Calculated properties

- Zn6PdO8 (Fm-3m): the study of doping limits (r²SCAN, against HSE06's band edges) p-type doping limit above the valence-band top 1.00 eV, n-type doping limit below the conduction-band bottom 1.19 eV, lower doping limit 1.00 eV
- ZrIr (Pnma): DFT-PBEsol shear modulus 58 GPa, Young's modulus 157 GPa
- LiCu2TaTe4 (P-42m): r²SCAN+rVV10 net moment 0.0 μB/atom
- WS (R-3m): r²SCAN+D4 density 10.24 g/cm³, energy above competing phases 323 meV/atom, states at Fermi level 0.39 per eV per atom
- KSbTe2 (R-3m): DFT-r2SCAN volume 36 Å³/atom
- Cu2SiS3 (Cmc21): DFT-r2SCAN shear modulus 37 GPa, Young's modulus 99 GPa
- Re8Al7Si9 (P4mm): DFT-r2SCAN net moment 0.0 μB/atom
- Mg8TiMo15O32 (C2/m): r²SCAN+U density 5.40 g/cm³, energy above competing phases 12 meV/atom
- W9Tc11Zn3Si37 (P4mm), interstitial H: DFT-r2SCAN binding energy of one added H atom -1.58 eV, volume that one added H atom takes up 3.8 Å³, change of the cell's net moment with one H atom added 0.00 μB
- In3Al5O12 (Ia-3d), neutral O monovacancy, in the oxygen-rich limit: DFT-r2SCAN defect formation energy 5.9 eV
- In3Al2F9 (P63/m): r²SCAN+rVV10 net moment 0.0 μB/atom
- Rb3GdMgHfO6 (P-6c2): r²SCANh (remark: the magnetic order is undecided) net moment 0.6 μB/atom
- Ag4AuRu3(SO4)8 (P-1): DFT-r2SCAN energy of formation -1.1 eV/atom
- Co3Rh2Pd4 (I4/mmm): DFT-r2SCAN volume 14 Å³/atom
- La3Ir2Zn (Pnma): DFT-r2SCAN volume 25 Å³/atom
- cubic magnesium arsenide (Ia-3): r²SCAN+rVV10, with faces that a learned potential relaxed and DFT didn't formation energy of a 5 nm particle, from slabs that a learned potential relaxed and DFT didn't -0.643 eV per atom
- Ta14TlGa3SnC10 (P3m1): DFT-r2SCAN volume 14 Å³/atom
- Hf2B2O7 (P-1): DFT-r2SCAN bulk modulus 245 GPa
- CsTaAs2 (C2/c): r²SCAN+rVV10 volume 36 Å³/atom
- TiFeSb (F-43m), compare: mixture: DFT-PBEsol band gap in PBEsol 0.00 eV
- Th3CO4 (R-3m): DFT-r2SCAN energy of formation -3.2 eV/atom
- zinc-blende GeSi, (210) surface: DFT-r2SCAN ionization energy 4.8 eV
- hafnium titanate (P2/c), (110) surface: DFT-r2SCAN surface energy 1.4 J/m2
- La8Ti7IrNb7WO48 (P1): r²SCANh energy of formation -3.3 eV/atom
- PdCu3As (P21/m): DFT-r2SCAN net moment 0.0 μB/atom
- α-silver metavanadate (C2/c): DFT-r2SCAN density 4.76 g/cm³, energy above competing phases 5 meV/atom, cohesive energy 5.06 eV/atom; vs experiment: AgVO3 (orthorhombic): density 5.2 g/cm³
- Ge3Se5 (P-3m1): DFT-r2SCAN density 5.44 g/cm³, energy above competing phases 130 meV/atom, cohesive energy 3.20 eV/atom, states at Fermi level 0.32 per eV per atom
- zinc-blende ZnS (F-43m): r²SCANh energy of formation -1.0 eV/atom; vs experiment: formation enthalpy -206.1 kJ/mol
- Cs3Sc8Zr4O8N8 (R-3m), (0001) surface: r²SCAN+rVV10 surface energy 0.4 J/m2
- NiRhBi4 (P2/m), (110) surface, spin-unpolarized: r²SCAN+rVV10 work function 4.4 eV
- Co2ZnGa4Ge (Pm), (111) surface, no spin: r²SCAN+rVV10 surface energy 1.2 J/m2
- Na2ZnSiSe3S (P1): r²SCAN+rVV10 flatness of the equilibrium shape 1.08, share of the equilibrium shape on its main form of face 24 %, sphericity of the equilibrium shape 0.88